At the r2SCAN+rVV10 level, Pt₃Sn₂Pb (space group R32) shows a volume of 21 Å3/atom.
At the LDA level, Pb₄F₄I₃Br (space group I4mm) shows a volume of 23 Å3/atom.
At the HSE06 level, AuB (space group I4/mmm) shows a volume of 14 Å3/atom.
According to rigid-ion Morse (force field), Sr2GeO4 (space group P21/c) has a volume of 16 Å3/atom.
At the HSE06 level, SnSiO₄ (space group I4̄) (at 10 GPa) shows a volume of 12 Å3/atom.
According to r²SCAN, rutile TiO2 (space group P42/mnm) (at 2.5 GPa) has a volume of 10 Å3/atom. As measured, TiO2 (P42/mnm) at ambient pressure has a volume of 10.39 Å³/atom (diffraction).
According to SCAN+rVV10, CaAuGaAl2 (space group I4mm) has a volume of 19 Å3/atom.
At the PET-OMAD-S (machine-learned potential) level, α-MgH2 (space group P42/mnm) (at 4.5 GPa) shows a volume of 9 Å3/atom. Experiment gives MgH2 (P42/mnm) at ambient pressure a volume of 10.27 Å³/atom (diffraction).
At the r²SCAN level, TiSiC₂ (space group R3m) (+0.5% axial strain in the [0001] direction) shows a volume of 12 Å3/atom.
According to PET-OMAD-S+D3(BJ) (machine-learned potential), Cd₄SeS₃ (space group P4̄3m) has a volume of 25 Å3/atom.
At the SevenNet-0 (machine-learned potential) level, K₂Ca₂BiAs (space group P4mm) ((001)-plane biaxial strain: -0.75%) shows a volume of 37 Å3/atom.
According to HSE12s, Sr₂RuBO₆ (space group Fm3̄m) (remark: not the ground state) has a volume of 10 Å3/atom.